## LiNiSi$_{2}$ (Cmcm)
MACE-MPA-0 (machine-learned potential) results
remark: doubtful: it relaxed to a cell whose proportions differ from the given one's by over 8%
K$_{0}$: 68 GPa

## B$_{3}$LuO$_{6}$ (C2)
MACE-MPA-0 (machine-learned potential) results
remark: without LO-TO splitting
highest Γ-point phonon frequency: 1430 cm^-1

## VSeTe, sheet, -1% biaxial strain in its plane
GGA-PBE results
ionization potential (IP): 5.15 eV

## moncheite (platinum ditelluride)
PBE+D3(BJ) results
K$_{0}$: 73 GPa

## CoAg2Cu (Pmm2), at 3 GPa
GGA-PBEsol results
longest Co bond length in the first coordination shell: 2.767 angstrom
dilatation ΔV/V: -1.962 %

## WMo3S8 (Imm2), +3% biaxial strain in the (010) plane, other dimensions held
GFN1-xTB (tight binding) results
effective mass of electrons: 0.73 m_0

## LiSbSe2 (R-3m)
PBE+D3 results
effective mass of electrons: 0.17 m_0

## TiAlP2 (P-4m2)
GGA-PBE results
c-axis unscreened plasma energy: 2.215 eV
direction-averaged ρλ: 21.81 10⁻¹⁶ Ω m²
(ρλ)_ab: 20.05 10⁻¹⁶ Ω m²
ρ$_{0λ}$ along c: 26.44 10⁻¹⁶ Ω m²

## platinum (Pt) (Fm$\bar{3}$m), 12 GPa
PET-OMat-S (machine-learned potential) results
volume: 14.9 Å^3/atom
lab value: Pt (Fm-3m) at ambient pressure: volume 15.09 Å³/atom (diffraction)

## hafnium silicate (HfSiO$_{4}$) (Cmmm)
GGA-PBE results
hole effective mass (harmonic mean over directions): 1.726 m_0

## Bi$_{2}$Mn$_{2}$O$_{3}$Se$_{2}$ (I4/mmm)
DFT-LDA results
remark: not the ground state
N(E) within ~0.2 eV of E$_{F}$: 0.431 states/eV per atom
electron spin polarization in an energy window around E$_{F}$: -8.19 %
largest local spin magnetic moment μ$_{spin}$: 3.597 μB

## O$_{6}$SnSr$_{2}$Ti (P4mm)
DFT-LDA results
E$_{form}$: -3.09 eV atom⁻¹

## ScAlO3 (R3c)
DFT-LDA results
remark: doubtful
effective mass of electrons: 2.69 m_0

## Ag2Cu2PF (P4mm)
r2SCAN meta-GGA results
volume: 15.6 Å^3/atom

## Mn2SeTe (R3m), no spin
GGA-PBE results
remark: doubtful: it includes the strain energy of another functional's geometry
total energy relative to the ferromagnetically initialized calculation: 1078 meV per Mn atom

## Bi$_{3}$SbSe$_{6}$, 2D sheet
PBE0@PBE results
ionization potential (IP): 6.37 eV